Simulation summary

[r2SCAN] NbPtGe (No. 62): cell length a = 6.524 Å, cell length b = 3.903 Å, lattice parameter c = 7.553 Å, D_calc = 12.45 g/cm^3, ⟨dNN⟩ = 2.526 Å, separation of the closest pair of atoms = 2.440 Å; vs experiment: a = 6.447, b = 3.927, c = 7.502 Å (powder XRD, on the paper's own axes)
[PBEsol] BaBiO3 (R3): cell length a = 6.099 Å, lattice parameter c = 16.67 Å
[r2SCAN] β-KP2SbSe6 (No. 4): cell length a = 6.968 Å, cell length b = 8.188 Å, lattice parameter c = 10.14 Å
[r2SCAN] Mg6NiO8 (No. 225): cell length a = 8.327 Å
[r2SCAN] hexagonal perovskite Ba5Nb4O15, niobium-site cobalt (3-fold site), 1 out of 4: cell length a = 5.770 Å, lattice parameter c = 11.73 Å, avg. dopant–NN distance (3 neighbors) = 1.737 Å, change in cell volume per atom = -2.103 %
[r2SCAN] monoclinic disilver carbonate, silver-site lutetium, Lu doping level: 8.33%: cell length a = 3.197 Å, cell length b = 9.759 Å, lattice parameter c = 5.131 Å, avg. dopant–NN distance (3 neighbors) = 2.132 Å, change in cell volume per atom = 5.613 %
[HSE06] HgGeF6 (No. 148), fluorine-site sulfur, 1 out of 24: cell length a = 5.429 Å, lattice parameter c = 14.35 Å, mean separation between the doped site and its nearest neighbour (NN) = 2.349 Å, change in cell volume per atom = 4.348 %
[r2SCAN] TiFe2Ir (F-43m), Ru substituting for Ir, 1 in 8 (remark: doubtful): cell length a = 5.980 Å, avg. dopant–NN distance (8 neighbors) = 2.575 Å, change in cell volume per atom = -0.248 %
[r2SCAN] Fr3LuF6 (No. 87): cell length a = 6.910 Å, lattice parameter c = 10.20 Å
[r2SCAN] Ti3Pd4 (No. 148), palladium-site copper (8-fold site), 1 out of 16: cell length a = 11.86 Å, lattice parameter c = 5.326 Å, avg. dopant–NN distance (8 neighbors) = 2.637 Å, change in cell volume per atom = -0.601 %
[r2SCAN] HfZrSnSe6, zirconium-site bismuth in a sheet, 1 out of 4: cell length a = 6.649 Å, z_max − z_min of the atomic positions = 3.192 Å, avg. dopant–NN distance (6 neighbors) = 2.859 Å, relative change in area per atom = 1.057 %
[r2SCAN] eta-Fe5Si3, silicon-site molybdenum, 1 out of 12 (remark: doubtful): cell length a = 6.745 Å, lattice parameter c = 4.675 Å, avg. dopant–NN distance (11 neighbors) = 2.521 Å, change in cell volume per atom = 1.683 %
[r2SCAN] Ti3Ni2Au3 (No. 189), titanium-site scandium, 1 out of 9: cell length a = 6.769 Å, lattice parameter c = 3.096 Å, avg. dopant–NN distance (12 neighbors) = 2.886 Å, change in cell volume per atom = 1.317 %
[HSE06] MgHf2O5 (No. 36): cell length a = 3.913 Å, cell length b = 10.35 Å, lattice parameter c = 10.48 Å
[r2SCAN] AgIn2Po3At (No. 1), astatine-site sulfur, 1 out of 4: cell length a = 4.496 Å, cell length b = 7.894 Å, lattice parameter c = 8.067 Å, avg. dopant–NN distance (2 neighbors) = 2.378 Å, change in cell volume per atom = -3.879 %
[r2SCAN] B2 NiAl (Pm-3m), Mo substituting for Al, 1 in 16: cell length a = 2.873 Å, avg. dopant–NN distance (8 neighbors) = 2.493 Å, change in cell volume per atom = 1.252 %